{"compound": "AuCuPtTi", "space_group": "I-4m2", "method": "EAM (force field)", "V/N [Å^3/atom]": 15.1}
{"compound": "RbK3S2", "space_group": "P-4m2", "method": "DFT (r2SCAN)", "V/N [Å^3/atom]": 35.3}
{"compound": "Hg2S5Zn3", "space_group": "R3m", "method": "DFT (LDA)", "V/N [Å^3/atom]": 21.2}
{"compound": "MoNb3", "space_group": "P4/mmm", "method": "HSEsol", "V/N [Å^3/atom]": 16.8}
{"compound": "S3Ti2", "space_group": "R-3m", "method": "rVV10", "remark": "doubtful: it relaxed to a cell whose proportions differ from the given one's by over 8%", "V/N [Å^3/atom]": 18.2}
{"compound": "AgSc4Sn4Zn3", "space_group": "Imm2", "method": "DFT (LDA)", "V/N [Å^3/atom]": 18.9}
{"compound": "Hf3N4Zr", "space_group": "Pmmm", "method": "AM05", "V/N [Å^3/atom]": 11.5}
{"compound": "Hf2S5Te3Zr2", "space_group": "Pm", "method": "optPBE-vdW", "V/N [Å^3/atom]": 27.0}
{"compound": "CsInBr2", "space_group": "R-3m", "method": "DFT (PBEsol)", "V/N [Å^3/atom]": 40.1}
{"compound": "Hf4N", "space_group": "Pm-3m", "method": "M06-SX", "V/N [Å^3/atom]": 18.2}
{"compound": "AlAsIn4Sb4", "space_group": "R3m", "method": "HSEsol", "V/N [Å^3/atom]": 31.6}
{"compound": "Ca3N2", "space_group": "P-3m1", "method": "r2SCAN+D3(BJ)-ATM", "V/N [Å^3/atom]": 16.9}
{"compound": "Ge2Ti", "space_group": "P6222", "method": "DFT (LDA)", "V/N [Å^3/atom]": 15.1, "expt.": "Ge2Ti (Fddd): volume 15.97 Å³/atom (diffraction)"}
{"compound": "Al4CN2O", "space_group": "I-42m", "method": "hybrid DFT (HSE06)", "V/N [Å^3/atom]": 10.8}
{"compound": "C2F4", "space_group": "P21/c", "method": "HSE06+D3", "remark": "doubtful: two programs disagree under rVV10", "V/N [Å^3/atom]": 12.9}
{"compound": "fcc Ir", "space_group": "Fm-3m", "method": "vdW-DF2", "V/N [Å^3/atom]": 15.8, "expt.": "volume 14.15 Å³/atom (diffraction)"}
{"compound": "Cu3Au-type Ir3Ti", "method": "r2SCAN+rVV10", "V/N [Å^3/atom]": 14.2, "expt.": "volume 14.36 Å³/atom (diffraction)"}
{"compound": "CoHf4Ru", "space_group": "I422", "method": "HSE03", "V/N [Å^3/atom]": 18.9}
{"compound": "Cd3MgSe3Te3Zn2", "space_group": "Cm", "method": "hybrid DFT (HSE06)", "V/N [Å^3/atom]": 29.6}
{"compound": "TaW5", "space_group": "Cmmm", "system": "pressurized to 3 GPa", "method": "EAM (force field)", "V/N [Å^3/atom]": 16.0}
{"compound": "Si3C", "space_group": "P3m1", "system": "at 5 GPa", "method": "GAM", "V/N [Å^3/atom]": 13.9}
{"compound": "LuAlTa2O8", "space_group": "Cmmm", "method": "MS1", "V/N [Å^3/atom]": 11.6}
{"compound": "As2Ca2Mn3O2", "space_group": "I-4m2", "method": "hybrid DFT (HSE06)", "V/N [Å^3/atom]": 16.9}
{"compound": "MgO2Zn", "space_group": "P4/mmm", "system": "+3% [110] uniaxial strain", "method": "DFT (r2SCAN)", "V/N [Å^3/atom]": 9.7}